DFT results

1. Fr<sub>2</sub>TeAt<sub>6</sub> (Fm-3m): HSE06 computed band-gap energy 1.2 eV
2. C<sub>5</sub>H<sub>4</sub>O<sub>2</sub>S<sub>2</sub> (P-1): r2SCAN+D4 computed band-gap energy 2.8 eV
3. LaNiHgH<sub>2</sub> (P6<sub>3</sub>/mmc): r²SCAN computed band-gap energy 0.0 eV
4. Sr<sub>3</sub>La<sub>2</sub>Sn<sub>3</sub> (Cmcm): r²SCAN computed band-gap energy 0.0 eV
5. La<sub>3</sub>MgAlS<sub>7</sub> (P6<sub>3</sub>), no spin: HSE06 computed band-gap energy 3.4 eV
6. LuOCl (P4/nmm): HSE06 computed band-gap energy 6.2 eV
7. LiBO2 (C2/c): HSE06 computed band-gap energy 8.0 eV; vs experiment: LiBO2 (P21/c): optical gap = 7.56 eV (vacuum-UV transmission cutoff)
8. ScCu<sub>3</sub>P<sub>2</sub> (P-3m1): r²SCAN computed band-gap energy 0.0 eV
9. BaNiCoO<sub>4</sub> (R-3): r2SCAN+U computed band-gap energy 0.7 eV
10. K<sub>2</sub>PdF<sub>4</sub> (P4/mmm): HSE06 computed band-gap energy 3.5 eV
11. Li<sub>14</sub>Si<sub>3</sub>O<sub>13</sub> (C2): HSE06 computed band-gap energy 6.6 eV
12. NaMgP (P4/nmm): DD-r2SCANH computed band-gap energy 3.1 eV
13. K<sub>5</sub>BiO<sub>4</sub> (Cm): HSE06 computed band-gap energy 2.4 eV
14. Ge3SeS5 (Cc): HSEsol computed band-gap energy 3.1 eV
15. hexagonal antiperovskite Ba<sub>3</sub>SbN: HSE06 computed band-gap energy 1.5 eV
16. Ba<sub>2</sub>YF<sub>7</sub> (Immm): HSE06 computed band-gap energy 8.6 eV
17. CuSi2P3 (Imm2): r²SCAN computed band-gap energy 0.0 eV
18. K<sub>3</sub>O(NO<sub>3</sub>) (R3m): HSE06 computed band-gap energy 1.0 eV
19. Cr<sub>2</sub>VSe<sub>4</sub> (C2/m): HSE06 computed band-gap energy 1.3 eV
20. Ga<sub>2</sub>(BO<sub>3</sub>)F<sub>3</sub> (R32): DD-r2SCANH with spin-orbit coupling computed band-gap energy 9.0 eV
21. LuHfN<sub>2</sub>Br (R-3m), start: r²SCAN: GW (G0W0@r2SCAN) computed band-gap energy 2.7 eV
22. Mg4NiSiH4 (Amm2): HSE06 computed band-gap energy 0.9 eV
23. TlHgF3 (Pnma): HSE06 computed band-gap energy 2.4 eV
24. Na<sub>2</sub>Li<sub>3</sub>AuS<sub>3</sub> (C2/m): an optimally tuned hybrid with spin-orbit coupling computed band-gap energy 4.2 eV